Calculated properties

At the r²SCAN level, Ca3WO6 (P21/c) shows a formation energy per atom of -3.06 eV per atom. As measured, it has a formation enthalpy of -3.04 eV/atom (298 K, thermochemical tables). At the r²SCAN level, RbTaO3 (Pm-3m) shows a formation energy per atom of -2.83 eV per atom. At the r²SCAN level, epsilon-Au3In shows a formation energy per atom of -0.14 eV per atom. At the r²SCAN level, LiCo3Ga4 (Im-3m) shows a formation energy per atom of -0.18 eV per atom. According to r²SCAN, LaPt2Al5 (Immm) has a formation energy per atom of -0.97 eV per atom. At the r²SCAN level, Mo5As4 (I4/m) shows a formation energy per atom of -0.32 eV per atom. According to r²SCAN, CdGa2SnAs4 (I-42m) has a formation energy per atom of -0.30 eV per atom. At the r²SCAN level, TaV2C (C222_1) shows a formation energy per atom of -0.41 eV per atom.